Simulation summary

crystal, space group, case, measured, theory, remark, result
GeO2, "C2/m, no. 12", -, GeO2 (P42/mnm): volume = 9.26 Å³/atom (diffraction), hybrid DFT (HSE06), -, average volume per atom 22 Å³/atom
Ta6PdPt, "Pm-3, no. 200", -, -, PBEsol+DMFT, -, max. long-lived d moment (PM state) 0.003 μ_B; maximum short-time (τ = 0) d-shell moment 0.888 μ_B; quasiparticle mass enhancement 1.004
Ta3MnO8, "Cm, no. 8", on the lattice of V3MnO8, -, DFT (r2SCAN), -, average nearest-neighbour interatomic distance 1.899 angstrom; mean first-shell distance at the Ta site 1.972 angstrom
Au2CdGeSe3Te, "Cm, no. 8", -, -, PET-MAD-S 1.6 (machine-learned potential), without LO-TO splitting, top zone-centre optical mode 262 cm^-1
RuF2Br2, "Cmmm, no. 65", -, -, DFT-LDA, not the ground state, maximum local spin moment 1.157 μ_B
Pt3CoO4, Cc, -, -, DFT (r2SCAN), -, net magnetic moment μ 0.4 μ_B/atom
MgTi2B6, P6/mmm, -, -, PET-MAD-S 1.6 (machine-learned potential), without LO-TO splitting, top zone-centre optical mode 798 cm^-1
SrCu2GeSb2, "P-3m1, no. 164", -, -, hybrid DFT (HSE06), -, "elastic constant C44 25.06 GPa; Poisson's ratio from the Hill-averaged bulk and shear moduli 0.303; isotropic aggregate VP 3.723 km s⁻¹; speed of sound (shear waves, polycrystal) 1.980 km s⁻¹; Debye temperature (elastic) 231.8 K"